Simulation summary

compound & symmetry & case & experiment & functional & remark & result \\
\hline
Ti$_{3}$Ni$_{4}$As$_{4}$ & I$\bar{4}$2m & neutral He in an interstitial position (He$_{i}$), 33-atom supercell, referenced to the pure elements & - & HSE06 & doubtful: it includes the strain energy of another functional's geometry & E$_{f}$ 0.9 eV \\
ZnTe & P42/mnm & (100) surface, 18.5 Å film & ZnTe (F-43m): surface energy 0.56 J/m² ((110) face, fracture energy, fracture experiments) & PET-MAD-S 1.6 (machine-learned potential) & - & surface formation energy 0.2 J/m² \\
In$_{3}$Te$_{2}$ & C2/m & - & - & GGA-PBEsol & - & electronic density of states near the Fermi level (within about 0.4 eV) 0.341 states/eV per atom \\
HfMoGa$_{6}$ & P4/mmm & - & - & v2-sregTM & - & electronic density of states near the Fermi level (within about 0.4 eV) 0.406 states/eV per atom \\
TeO3 & R-3c & Ta substituting for Te, 1 in 8 & undoped TeO3 (VF3-type rhombohedral (phase I, beta-TeO3), R-3c): band gap 3.25 eV (powder) & HSE06 & - & theoretical largest energy gap near the Fermi level 2.874 eV; theoretical gap between the highest occupied and lowest unoccupied levels 0.000 eV; net magnetic moment of the simulation cell (spin only) 1 μ_B; maximum local spin moment 0.068 μ_B \\
Fe$_{3}$CoPt$_{2}$Ni$_{2}$ & Pmmm & Cu at the Fe position (Cu$_{Fe}$) (next to 4 Fe, 4 Ni and 4 Pt), 1/12 substitution & - & GGA-PBEsol & - & lattice parameter a 3.639 Å; unit cell dimension b 3.682 Å; lattice parameter c 7.204 Å; doped-site bond distance d$_{avg}$, averaged over the 12 nearest neighbours 2.594 Å; volume change per atom 0.112 % \\
V$_{3}$W$_{3}$Cr$_{2}$ & - & (010) film, ~8 Å slab cut parallel to {110} of the tetragonal parent structure, with Mo occupying the outermost V sites & - & GGA-PBEsol & - & electronic density of states near the Fermi level (within about 0.2 eV) 0.804 states/eV per atom \\
ordered Ba$_{0.5}$Sr$_{0.5}$Te & R$\bar{3}$m & - & - & PET-OMat-S (machine-learned potential) & - & V/N 41 A^3/atom \\